Li2GeMo3O8 (P63mc): calculated and measured properties

Volume
- expt.: 10.13 Å³/atom (293 K, diffraction)
- calculated, r²SCAN+U: 10.15 Å³/atom